crystal & space group & case & functional & remark & result & lab value \\
\hline
zinc blende HgSe & - & -1% (110) biaxial strain & BEEF-vdW & without LO-TO splitting & top zone-centre optical mode 109 cm⁻¹ & unstrained HgSe (F-43m): highest zone-centre phonon = 133 cm⁻¹ (90 K, Raman scattering) \\
ZnRuTi$_2$ & P4/mmm, tetragonal & +1% uniaxial deformation along [001] & r2SCAN & - & electronic DOS in a window of about ±0.2 eV centered on the Fermi energy 0.401 states/eV per atom; Fermi velocity averaged over the Fermi surface 3.264 10⁵ m/s; strain energy 0.644 meV per atom; stress along the uniaxial loading direction (positive for tension) 1.290 GPa & - \\
ScYAl2N4 & P2/m & - & HSE06 & - & calculated smallest direct gap 1.812 eV & - \\
SnSi3 & P3m1 & -2% uniaxial strain along [0001] & LDA & - & calculated bandgap 0.00 eV & - \\
MgLiCsTe$_2$ & I$\bar{4}$m2, tetragonal & - & r2SCAN & - & conduction-band effective mass 0.39 m_e & - \\
CoTeI & Pmmn, orthorhombic & P = 1 GPa & HSE06 & - & electronic DOS in a window of about ±0.2 eV centered on the Fermi energy 0.203 states/eV per atom & - \\
ZrInNaSe$_3$ & P2$_1$/m, monoclinic & - & PBEsol & - & E$_f$ -1.04 eV per atom & - \\
Sr$_2$SiGeN$_4$ & I$\bar{4}$, tetragonal & - & AM05 & doubtful: it includes the strain energy of another functional's geometry & E$_f$ -0.87 eV per atom & - \\
CsKPbF6 & P3m1 & - & PBEsol & without LO-TO splitting & top zone-centre optical mode 489 cm⁻¹ & - \\
Ru5NiAl6 & P4/mmm & - & PET-OMat-S (machine-learned potential) & without LO-TO splitting & top zone-centre optical mode 348 cm⁻¹ & - \\
MgZnS2 & R3m & - & MACE-MPA-0 (machine-learned potential) & - & E$_f$ -1.10 eV per atom & - \\
In$_2$CuAgNi$_2$ & P3m1, trigonal & -3% (11$\bar{2}$0) biaxial strain & HSEsol & - & electronic DOS in a window of about ±0.2 eV centered on the Fermi energy 0.317 states/eV per atom; mean in-plane normal stress in the tension-positive convention -7.325 GPa & - \\